DFT results

[r²SCAN+D4] C15 Au2Bi: bulk modulus = 116 GPa
[r²SCAN+rVV10] Cs2(N3)Cl (P4/mbm), (102) surface: surface energy = 0.27 J/m2
[DFT (r2SCAN)] ScPdBi (#194) (remark: the magnetic order is undecided): net moment = 0.19 μB/atom
[DFT (r2SCAN)] K2ZrGe2O7 (#15), (10-1)-oriented surface: surface energy = 0.86 J/m2
[r²SCAN+U] PbTi2O6 (#12): energy of formation = -2.54 eV/atom
[DFT (r2SCAN)] Mn5Co3 (#123): net moment = 0.51 μB/atom
[DFT (r2SCAN)] Ti2Al (#194): bulk modulus = 122 GPa
[hybrid DFT (HSE06)] Ca3GeN3 (R-3): calculated least direct gap = 1.67 eV
[r²SCAN+rVV10] Sr6Sn2NF (#225): bulk modulus = 43 GPa
[DFT (r2SCAN)] Ti3V2Si3 (P63/mcm): volume = 14.3 Å³/atom
[DFT (r2SCAN)] CaV3O7 (Pnma): density = 3.54 g/cm³, energy above competing phases = 10 meV/atom, cohesive energy = 6.11 eV/atom
[DFT (r2SCAN)] Ti3SbN (Imma): density = 6.33 g/cm³, energy above competing phases = 65 meV/atom, cohesive energy = 5.34 eV/atom, states at Fermi level = 0.47 per eV per atom
[DFT (r2SCAN)] LaNi2Al3 (#191): volume = 16.8 Å³/atom; vs experimental value: LaNi2Al3 (Cmcm): volume 17.06 Å³/atom (diffraction)
[DFT (r2SCAN)] BaCo2Ge2 (#139): largest atomic moment = 1.30 μB, magnetisation = 0.00 T, size of the spin polarisation at Fermi level = 0.00 %, lead of parallel spins over the best other order = -26 meV per magnetic atom
[hybrid DFT (HSE06)] K2Na4Zn2O5 (#136): calculated band gap = 2.75 eV
[DFT (r2SCAN)] LiAg4F7 (#1): largest atomic moment = 0.47 μB, magnetisation = 0.00 T
[DFT (r2SCAN)] Ag2CdSiTeS3 (#8), (111)-oriented surface: surface energy = 0.33 J/m2
[DFT (r2SCAN)] CoSi2 (cobalt disilicide) (#140): bulk modulus = 195 GPa; vs experimental value: CoSi2 (Fm-3m): bulk modulus 158 GPa (298 K, 660 A film on Si(100), from fitted C11 and C12, Brillouin scattering)
[DFT (r2SCAN)] Sr2CuNiN2 (#11): net moment = 0.00 μB/atom
[DFT (r2SCAN)] Ba2MnTe3 (#62): bulk modulus = 31 GPa
[DFT (r2SCAN)] HfTa2B4 (Immm), (017) surface: work function = 4.20 eV
[r²SCAN+rVV10] Al2VO5 (#63) (remark: the magnetic order is undecided): largest atomic moment = 0.77 μB, magnetisation = 0.15 T, lead of parallel spins over the best other order = 0.0 meV per magnetic atom
[DFT (r2SCAN)] Cu2MnAl Heusler alloy: calculated band gap = 0.00 eV; vs experimental value: band gap 0 eV (Heusler, metallic, no gap)
[r²SCAN+rVV10] PON9 (#14), (10-1)-oriented surface: surface energy = 0.13 J/m2
[r²SCAN+rVV10] Cs2AgNbTe4 (#70): volume = 40.1 Å³/atom
[DFT (r2SCAN)] CoAl3O6 (R3): density = 4.60 g/cm³, energy above competing phases = 24 meV/atom, cohesive energy = 6.04 eV/atom
[HSE06, with r²SCAN's spin-orbit correction] HgZnSeS (#160): calculated band gap in the cell = 1.20 eV
[r²SCAN+U+rVV10] Cu2CoO4 (#227): volume = 10.0 Å³/atom
[DFT (r2SCAN)] RhPt5 (#12), non-spin-polarized: volume = 15.0 Å³/atom
[DFT (PBEsol)] HfZrC (#74), (110)-oriented surface: work function = 3.67 eV
[hybrid DFT (HSE06)] C5H10N2F2 (#15): calculated band gap = 6.80 eV
[DFT (r2SCAN)] TaMn (#221): net moment = 0.00 μB/atom